With DSH, we obtain for trigonal Cu2LaLuO4 (P-3m1) a calculated Eg^dir of 4.895 eV.
Calculations on rhombohedral Hg2S5Se2Zn5 (R3m) ((0001) biaxial strain, ε = +1.6%) with HSE06 yield a calculated Eg^dir of 1.714 eV, a strain energy of 4.011 meV atom⁻¹ and a direction-averaged in-plane stress σip (positive for tension) of 1.882 GPa.
With SCAN, we obtain for orthorhombic BiS5SbSn2 (Cmc21) a calculated Eg^dir of 0.656 eV.
Calculations on hexagonal B2C2LiNa (P-6m2) (under uniaxial strain of +3% in the [0001] direction, other dimensions fixed) with r2SCAN yield a calculated Eg^dir of 1.040 eV.
Calculations on NaC9H7O7 (P-1) (-1% uniaxial strain along [001]) with LDA yield a calculated Eg^dir of 3.270 eV.
With r2SCAN0, we obtain for monoclinic AgMgScSe3 (Cm) a calculated Eg^dir of 3.744 eV.
Calculations on tetragonal AuK3Na2O2Te (P-4m2) with PBEsol yield a calculated Eg^dir of 1.715 eV.
Calculations on tetragonal germanium(IV) oxide (I41/amd) with r2SCAN+rVV10 yield a calculated Eg^dir of 3.917 eV. Measurements on GeO2 (rutile, P42/mnm) find a band gap of 4.68 eV (10 K, optical absorption).
With PBEsol, we obtain for trigonal MgS3TeZn3 (P3m1) ([0001], [1-100] shear strain component = +2.25%) a calculated Eg^dir of 0.312 eV.
Calculations on hexagonal Ba3O9SrTa2 (P63/m) (9 GPa) with r2SCAN yield a calculated Eg^dir of 4.595 eV.
With rMS-RPBEl, we obtain for C4H6O2 (P21/c) (at 6 GPa) a calculated Eg^dir of 5.209 eV.
With LDA, we obtain for tetragonal AsBiOS2 (P4/nmm) a calculated Eg^dir of 0.410 eV.
Calculations on monoclinic O3Pt5S5 (Cm) with HSE06 yield a calculated Eg^dir of 1.054 eV.
Calculations on hexagonal CHF3 (P63) (8 GPa) with r2SCANh yield a calculated Eg^dir of 12.22 eV.
Calculations on triclinic C10H7N3 (P-1) with HSE06+D3(BJ) yield a calculated Eg^dir of 3.133 eV.
Calculations on α-cadmium diphosphide (2 GPa) with vdW-DF-cx yield a calculated Eg^dir of 1.787 eV. Experiment gives CdP2 (P43212) at ambient pressure a band gap of 2.02 eV (single crystal, 293 K).